First-principles data

Li2CdSiS4 (space group I-4) was studied in PBEsol+D3(BJ), where its formation energy equals -1.07 eV/atom. PtPdSi (space group F-43m) was studied in PBE (remark: without LO-TO splitting), where its highest zone-center phonon frequency equals 312 cm-1. orthorhombic Nb2CrSi6 (space group #21) was studied in WC, where its density of states within about 0.2 eV of the Fermi level equals 0.422 states/eV per atom. Experimentally, TiZr2Al (Fm-3m) has a = 6.842 Å. TiZr2Al (space group Fm-3m) was studied in PBE (remark: not the ground state), where its density equals 5.346 g/cm³, its mean distance to the nearest neighbour equals 2.961 Å, its lattice constant a equals 6.838 Å and its mean distance from the Ti site to its 8 nearest neighbours equals 2.961 Å. trigonal CdZnS2 (space group #156) (P3m1-type order, 12% pairs of dissimilar atoms) was studied in HSE06@PBE, where its calculated band gap equals 2.14 eV. AgPd6AuSn4 (space group P-3m1) was studied in PBE, where its elastic constant C44 equals 17.41 GPa, its Poisson's ratio (Hill average) equals 0.412, its longitudinal speed of sound in a polycrystal equals 3.679 km/s, its transverse speed of sound in a polycrystal equals 1.426 km/s and its elastic Debye temperature equals 182.9 K. Within PBEsol, K2Be2AsP (space group P-6m2) is found to have a bulk modulus of 45 GPa. MgCd2HgTe4 (space group Cm) (-2.4% uniaxial strain along [001]) was studied in PBE+D3(BJ), where its hole mass (harmonic mean over directions) equals 0.173 m_e. Within PBE, Cs4HFCl2 (space group Cmmm) is found to have a density of 3.740 g/cm³, a mean distance to the nearest neighbour of 3.139 Å, a lattice constant a of 11.31 Å, a lattice constant b of 12.02 Å, a lattice constant c of 4.068 Å and a mean distance from the Cl site to its 14 nearest neighbours of 3.832 Å. Experiment gives BN (hexagonal (h-BN), P63/mmc) a smallest direct gap of 6.45 eV (film, doped, 300 K, photocurrent excitation spectroscopy). h-boron nitride (space group #194) ((0001) biaxial strain, ε = -0.5%) was studied in GW (G₀W₀@PBE), where its calculated smallest direct gap equals 4.981 eV. Within rev-vdW-DF2, hexagonal MoVTe4 (space group #187) is found to have a formation energy of -0.28 eV/atom. orthorhombic YAg (space group #63) was studied in PET-MAD-S 1.6 (machine-learned potential), where its shear modulus (Hill average) equals 20.49 GPa, its Young's modulus (Hill average) equals 55.44 GPa, its Poisson's ratio (Hill average) equals 0.353, its longitudinal speed of sound in a polycrystal equals 3.690 km/s, its transverse speed of sound in a polycrystal equals 1.761 km/s and its elastic Debye temperature equals 202.4 K. cubic Pb2Ge (space group #225) was studied in LDA, where its lowest optical phonon at the zone centre (negative if imaginary) equals 73.38 cm⁻¹. monoclinic CdSn5O6 (space group #8) was studied in PBE, where its lattice constant a equals 10.56 Å, its lattice constant b equals 5.508 Å, its lattice constant c equals 7.991 Å, its density equals 6.015 g/cm³, its mean distance to the nearest neighbour equals 2.216 Å and its β of the conventional cell equals 107.7 °. In the lab, CuGaO2 (R-3m) shows a volume of 11.32 Å³/atom (diffraction). 2H delafossite copper gallium oxide was studied in AM05, where its volume equals 11.1 Å³/atom. Within PBEsol, beta-yttrium disilicate (space group #12) is found to have a formation energy of -3.34 eV/atom.